DFT results

Calculations on an Al_Sn center in SnSi3C4 (P-43m) (1 of 8 replaced) with HSE06+D3(BJ) yield a computed largest eigenvalue gap in the neighborhood of the Fermi level of 2.091 eV, a computed E_LUMO − E_HOMO of 0.000 eV and a max. atomic spin moment ms of 0.033 μ_B.
Calculations on a H_i⁰ center in wurtzite gallium nitride (P6_3mc) (supercell size: 36 atoms) with LDA yield a computed largest eigenvalue gap in the neighborhood of the Fermi level of 1.820 eV and a computed E_LUMO − E_HOMO of 0.000 eV. Experiment gives undoped GaN (wurtzite, P63mc) a band gap of 3.4 eV (optical).